Computed values

Within PBE, lithium indium telluride (P3m1, no. 156) is found to have a ΔEf of -0.6 eV atom⁻¹.

a (001)-oriented NaCl-type thallous bromide surface (d_slab = 10.2 Å) was studied in PBE+rVV10L (remark: doubtful: it includes the strain energy of another functional's geometry), where its surface energy σ equals 0.2 J m⁻².

Al substituting for Pb in a sheet of PbSb2Te4 (1 in 4) was studied in PBEsol, where its work function Φ equals 4.5 eV.

ordered Ba0.5Sr0.25Ca0.25SnO3 (I4/mmm, no. 139) was studied in LDA, where its cell volume per atom equals 13 Å3/atom.

Mn2Fe3Pt3Ni4 (Pm, no. 6) was studied in r²SCAN, where its calculated bandgap energy equals 0.0 eV.

A free-standing 2D crystal of WSSe (P-3m1, no. 164) (2 monolayers) was studied in LDA+SOC, where its ionization energy equals 5.8 eV.

Cs4ZnCl6 (Im-3m, no. 229) was studied in PBEsol, where its a-axis length equals 9.605 angstrom.

B substituting for C in Hf2CSi (Imm2) (1 in 8) was studied in SevenNet-0 (machine-learned potential), where its substitution energy equals -0.6 eV.

Within r²SCAN, a (11-20)-oriented α-molybdenum diboride surface (d_slab = 13.6 Å) is found to have a mean nearest-neighbor separation of 1.950 angstrom, a separation of the film's two opposite outermost atomic planes of 12.25 angstrom and a min. internuclear distance of 1.689 angstrom.

In2GaP3 (Cm) was studied in PBEsol (remark: doubtful: it relaxed to a cell whose proportions differ from the given one's by over 8%), where its me* equals 0.07 m_0.

Within PBE, Ca2OsH6 (Fm-3m, no. 225) (remark: doubtful: it includes the strain energy of another functional's geometry) is found to have a ΔEf of -0.6 eV atom⁻¹.

Within CHGNet 0.3.0 (machine-learned potential), epsilon-Ag3Sn is found to have a cell volume per atom of 20 Å3/atom. In the lab, it shows a volume of 18.49 Å³/atom (diffraction).

Within r²SCAN, Hf_Zr (q = 0) in ordered Hf0.5Zr0.5O2 (Pmmn, no. 59) (48-atom supercell, referenced to the pure elements) is found to have a formation enthalpy of -0.1 eV.

CoTe2 (P-3m1) was studied in LDA (VWN), where its mean density of states in a window of roughly ±0.2 eV centred on EF equals 0.524 states/eV per atom and its mean Fermi velocity ⟨vF⟩ equals 5.504 10⁵ m/s.

Within LDA, NaH2OCl (Cmcm, no. 63) (remark: doubtful: it includes the strain energy of another functional's geometry) is found to have a ΔEf of -1.5 eV atom⁻¹.

Within PBEsol+D3, the (100) surface of InGaAlAs3 (Imm2) (6.2 Å film) (remark: doubtful: it includes the strain energy of another functional's geometry) is found to have a surface energy σ of 0.9 J m⁻².